Computed values

trigonal Mg3Sc9O2 [P-3m1, #164], Ni on the Mg site (Ni_Mg) (site 1 of 2), 1 out of 6; DFT-r2SCAN; lattice constant a 6.357 Å; lattice constant c 7.755 Å; mean distance from the doped site to its 12 nearest neighbours 3.097 Å; change in volume per atom -2.341 %
Hf5S8 [R-3m], Br substituting for S (3-fold site), 1 in 16; DFT-r2SCAN; lattice constant a 7.195 Å; lattice constant c 17.74 Å; mean distance from the doped site to its 3 nearest neighbours 2.771 Å; change in volume per atom 0.770 %
monoclinic Ba2ZnO3 [C2/c, #15]; DFT-HSE06; lattice constant a 5.892 Å; lattice constant b 11.37 Å; lattice constant c 12.53 Å; β of the conventional cell 93.21 ° [lab value: a = 5.833, b = 11.376, c = 12.585 Å (cell quoted from Z. Anorg. Allg. Chem. 612, on the paper's own axes)]
tetragonal LiAgAl2S4 [I-4, #82]; DFT-HSE06; lattice constant a 5.659 Å; lattice constant c 10.29 Å; density 2.992 g/cm³; mean distance to the nearest neighbour 2.322 Å; mean distance from Al to its 4 nearest neighbours 2.260 Å
tetragonal ZrS [I4_1md, #109], Sn on the Zr site (Sn_Zr), 1 out of 18; DFT-r2SCAN; lattice constant a 3.471 Å; lattice constant c 12.04 Å; mean distance from the doped site to its 6 nearest neighbours 2.804 Å; change in volume per atom 1.321 %
trigonal In6N2P3As [P3m1, #156]; DFT-r2SCAN; lattice constant a 3.982 Å; lattice constant c 19.73 Å
orthorhombic SiS2 [Ibam], Ge substituting for Si, 1 in 16; r2SCAN+rVV10; lattice constant a 5.552 Å; lattice constant b 9.523 Å; lattice constant c 5.545 Å; mean distance from the doped site to its 4 nearest neighbours 2.216 Å; change in volume per atom 0.454 %
Heusler Co2MnGa [Fm-3m, #225], Ru on the Co site (Ru_Co), 1 out of 16; DFT-PBEsol; lattice constant a 5.655 Å; mean distance from the doped site to its 8 nearest neighbours 2.499 Å; change in volume per atom 1.154 %